Simulation summary

Compound  Space group  Case  Method  Remark  Result  experiment
B2 AuCs  -  -  r2SCAN+rVV10  -  calculated minimum vertical band gap 1.687 eV  -
Sn2BiTaO6  R-3  -  GGA-PBE  -  hole conductivity effective mass (directional harmonic mean) 0.564 mₑ; G_Hill 35.78 GPa; Young's modulus (Voigt–Reuss–Hill average) 92.28 GPa; single-crystal elastic constant C11 135.0 GPa; single-crystal elastic constant C12 86.00 GPa  -
MoN₂W  Amm2  -  r²SCAN  -  DOS near E_F (about ±0.4 eV) 0.489 states/eV per atom; energy relative to the P6̄m2 ordering with 25% unlike pairs 3.151 meV/atom  -
ZrTa3Si2  Pmc21  -  GGA-PBE  -  formation energy per atom -0.60 eV atom⁻¹  -
As₂FeNiRb  I4̄m2  lattice fixed to that of KNiFeAs₂  GGA-PBE  -  average distance from each atom to its closest neighbor 2.542 Å; avg. NN distance at the Rb site (20 neighbors) 3.712 Å  -
CoCu₃Fe₂Pt₂  Pmm2  -  GGA-PBEsol  -  DOS near E_F (about ±0.2 eV) 0.679 states/eV per atom; spin polarization ratio near the Fermi energy -62.20 %; highest spin magnetic moment among all atomic sites 2.975 Bohr magnetons  -
CNTaTi  R3m  -  GGA-PBEsol  -  lattice parameter along the a axis 3.065 Å; c-axis lattice parameter 15.05 Å; crystal density 10.37 g/cm3; average distance from each atom to its closest neighbor 2.149 Å  -
SSeW  P6̄m2  pressure: 3 GPa  PBE+D3(BJ)  without LO-TO splitting  highest optical phonon frequency at Γ 436 cm^-1  SSeW (Janus 2H-type monolayer, P3m1): highest zone-centre phonon 420 cm⁻¹ (monolayer, 298 K, Raman)
TaW  I41/amd  -  GGA-PBE  -  calculated band gap 0.00 eV  -
CdGeO₇SiSn  P1  -1.2% axial strain in the [010] direction  PET-OMAD-S (machine-learned potential)  -  ΔE vs. the undeformed cell 0.654 meV/atom; longitudinal stress in uniaxial tension (+) or compression (−) -1.397 GPa  -
MoS₄W  -  ultrathin sheet, +0.75% in-plane biaxial strain  GGA-PBEsol  -  conduction band minimum below the vacuum level 4.16 eV  -
CsO₉W₃  P6/mmm  -0.5% axial strain in the [0001] direction  SevenNet-l3i5 (machine-learned potential)  -  mean atomic volume 14.7 Å³ per atom  -